We ran r2SCAN meta-GGA on the Ti-Ni-Pt compound TiNi2Pt [P4/mmm] and found that its elastic constant C13 is 167.4 GPa, its elastic constant C33 is 332.4 GPa, its elastic constant C44 is 143.2 GPa, its Poisson's ratio (Hill average) is 0.283, its longitudinal speed of sound in a polycrystal is 5.692 km/s and its transverse speed of sound in a polycrystal is 3.130 km/s.
When Hg2 Pb1 S1 Se2 [Cmc21] is calculated with GGA-PBEsol, the formation energy is -0.21 eV/atom.
We ran GGA-PBEsol on yttrium lutetium oxide (YLuO3) [Pnma] (under biaxial strain of +3% in the (100) plane, other dimensions fixed) and found that its energy relative to the unstrained cell is 22.85 meV/atom and its mean in-plane stress, positive in tension is 9.002 GPa.
When the Sc-Ni-Ga compound Sc2Ni9Ga [P4/mmm] ((001) in-plane biaxial strain of +2.4%) is calculated with GGA-PBEsol (remark: doubtful), the spin polarisation near the Fermi level is -18.44 %.
We ran r2SCAN meta-GGA on Co2 Ge1 Si1 [Cm] (+0.8% uniaxial strain parallel to [001]) and found that its longest distance from Si to its first shell of neighbours is 2.828 Å and its mean transverse strain is -0.249 %.
We ran GGA-PBEsol on Nb3VCo2Si4 [C2] and found that its bulk modulus is 218 GPa.
When potassium scandium thallium chloride (K2ScTlCl6) [R3] (R3 chemical order, 80% hetero-pairs) is calculated with r2SCAN meta-GGA, the calculated band gap is 3.92 eV.
We ran r2SCAN+D3(BJ) on hafnium tantalum telluride (HfTa2Te6) [C2/m] (under 1 GPa pressure) and found that its calculated band gap is 0.00 eV.
We ran PET-OMat-S (machine-learned potential) on titanium molybdenum arsenide (TiMoAs2) [Pmc21] (+2% uniaxial strain parallel to [001]) and found that its energy relative to the unstrained cell is 3.220 meV/atom and its uniaxial stress, positive in tension is 2.994 GPa.
We ran GGA-PBEsol on strontium calcium zinc oxide (Sr3CaZn4O8) [Pm] and found that its mean electron effective mass is 0.31 m_e.
We ran HSE06 hybrid DFT on the W-Rh-Ni compound WRhNi2 [I4/mmm] (remark: doubtful: it includes the strain energy of another functional's geometry) and found that its formation energy is -0.03 eV/atom.
When YAG (Y3Al5O12) is calculated with DFT-LDA (remark: doubtful: it includes the strain energy of another functional's geometry), the formation energy is -3.82 eV/atom. Experimentally, it has a formation enthalpy of -7177 kJ/mol (298 K, calorimetry).
We ran AK13 on francium potassium gallium chloride (Fr2KGaCl6) [Fm-3m] and found that its mean electron effective mass is 1.43 m_e.
We ran r2SCAN+D4 on Ga2 In4 Se3 Te3 [P3m1] (under 4 GPa pressure) and found that its calculated smallest direct gap is 0.807 eV.
We ran DFT-LDA on As1 La1 O3 [R3m] (remark: doubtful: it relaxed to a cell whose proportions differ from the given one's by over 8%) and found that its bulk modulus is 48 GPa.
When As1 O1 Si1 V1 [Pmma] is calculated with MS-B86bl, the density of states within about 0.2 eV of the Fermi level is 0.394 states/eV per atom, the spin polarisation near the Fermi level is 1.03 % and the largest spin moment on one atom is 1.722 μB.
We ran DFT-LDA on Cd1 Cs1 Fe1 H6 Rb1 [P3m1] (in the CsRbMgFeH6 lattice) and found that its calculated band gap is 1.21 eV.
When Cd1 Se3 Te1 Zn3 [Ima2] is calculated with Stillinger-Weber (force field), the shear modulus (Hill average) is 30.63 GPa, the Young's modulus (Hill average) is 79.68 GPa, the highest zone-centre vibration of the computed cell is 314.8 cm⁻¹, the energy relative to the R3m order is 3.515 meV/atom, the Poisson's ratio (Hill average) is 0.300 and the longitudinal speed of sound in a polycrystal is 4.419 km/s.
When Mg3 Se2 Te1 [Immm] is calculated with GGA-PBEsol (remark: doubtful), the static dielectric constant is 22.5.
When the Zr-Co-Ga compound Zr3Co2Ga3 [P-62m] (shear strain of +4.5% between the [1-100] and [0001] directions) is calculated with GGA-PBEsol, the calculated band gap is 0.00 eV.
We ran HSE06 hybrid DFT on MgAu2SnSe4 [I-4] and found that its mean electron effective mass is 0.05 m_e.
We ran HSE06 hybrid DFT on Ge3 Sn1 Te4 [R-3m] (remark: doubtful: it includes the strain energy of another functional's geometry) and found that its formation energy is -0.08 eV/atom.
When the Hf-Ni-Cu-Ga compound Hf2Ni3CuGa2 [P3m1] (-1.5% uniaxial strain parallel to [0001]) is calculated with r2SCAN meta-GGA, the volume is 14.2 Å³/atom.
When Al1 As2 In6 Sb5 [Cm] is calculated with r2SCAN meta-GGA, the formation energy is -0.28 eV/atom.
When cadmium manganese telluride (Cd6MnTe7) [R3m] is calculated with GGA-PBEsol (remark: doubtful: the gap is so narrow that the bands may be inverted), the hole mass (harmonic mean over directions) is 0.192 m_e.
When the Fe-Pd-Ni compound FePd4Ni4 [C2/m] is calculated with HSE06 hybrid DFT, the calculated band gap is 0.00 eV.
We ran PET-OMAD-S (machine-learned potential) on strontium magnesium selenide (Sr2MgSe3) [P-3m1] and found that its bulk modulus is 49 GPa.
We ran HSE06+D3(BJ) on C4 Se6 [P21/c] (remark: doubtful) and found that its mean electron effective mass is 1.39 m_e.
We ran MS0 on S4 Se2 Sn2 Zr1 [C2/m] and found that its calculated band gap is 0.78 eV.
When BaRa2Al3Si3H3 [R3] is calculated with r2SCAN meta-GGA, the shear modulus (Hill average) is 39.67 GPa, the Young's modulus (Hill average) is 94.77 GPa, the elastic constant C11 is 123.5 GPa, the elastic constant C12 is 28.00 GPa and the elastic constant C13 is 24.55 GPa.
We ran HSE06 hybrid DFT on O4 Te3 U4 [I4/mmm] (+4.5% uniaxial strain parallel to [001]) (remark: doubtful) and found that its density of states within about 0.4 eV of the Fermi level is 0.475 states/eV per atom and its spin polarisation near the Fermi level is 97.49 %.
We ran DFT-LDA on an atomically thin sheet of Hg6 S3 Se2 Te1 (+2.4% equibiaxial in-plane strain) and found that its hole mass (harmonic mean over directions) is 0.258 m_e.